Simulation summary

VTaC$_{2}$ in P4/mmm, No. 123; WC; mean atomic volume 10.1 Å3/atom
PtNi3Al4 in P4/mmm, -3% uniaxial strain along [110]; SevenNet-0 (machine-learned potential); mean atomic volume 12.7 Å3/atom
Al4P3 in R-3m; LDA; mean atomic volume 16.4 Å3/atom
Pt$_{3}$S$_{2}$Se$_{4}$ in C2/m, No. 12, [010] axis strained uniaxially by -0.8%; rev-vdW-DF2; mean atomic volume 20.1 Å3/atom
beta-antimony tritelluride, 1 GPa; PBE+D3(BJ); mean atomic volume 29.8 Å3/atom; vs experiment: Sb2Te3 (R-3m) at ambient pressure: volume 31.97 Å³/atom (302 K, diffraction)
Na$_{2}$ZnBr$_{4}$ in Pnma, No. 62, biaxially strained by -0.75% in the (001) plane; GGA-PBEsol; mean atomic volume 29.2 Å3/atom; vs experiment: unstrained Na2ZnBr4 (Pnma): volume 29.81 Å³/atom (diffraction)
TaNb2N3 in C2/m, at 15 GPa; r²SCAN; mean atomic volume 10.3 Å3/atom
B2 AuZn, 8 GPa; GGA-PBE; mean atomic volume 15.2 Å3/atom; vs experiment: AuZn (Pm-3m) at ambient pressure: volume 15.48 Å³/atom (diffraction)
HfSiCSn in Pmm2; vdW-DF-cx; mean atomic volume 18.3 Å3/atom
YPb2TaO6 in Amm2, +3% uniaxial strain along [010]; PW91; mean atomic volume 16.3 Å3/atom
Ga$_{3}$AlSbPAs$_{2}$ in Pm, No. 6, biaxially strained by +0.75% in the (001) plane; GGA-PBEsol; mean atomic volume 23.7 Å3/atom
Pb$_{3}$C$_{2}$Ge in P3m1, No. 156, 1 GPa; LDA; mean atomic volume 21.1 Å3/atom
cobalt(II) selenide (CoSe) in P6$_{3}$/mmc, No. 194; LDA; mean atomic volume 13.7 Å3/atom; vs experiment: volume 15.12 Å³/atom (diffraction)
NiC$_{3}$P$_{4}$ in I$\bar{4}$2m, No. 121, 4 GPa; LDA; mean atomic volume 10.7 Å3/atom
cubic perovskite BZO; r²SCAN; mean atomic volume 14.9 Å3/atom; vs experiment: volume 14.73 Å³/atom (diffraction)
WVC2 in Pmm2; GGA-PBEsol; mean atomic volume 9.7 Å3/atom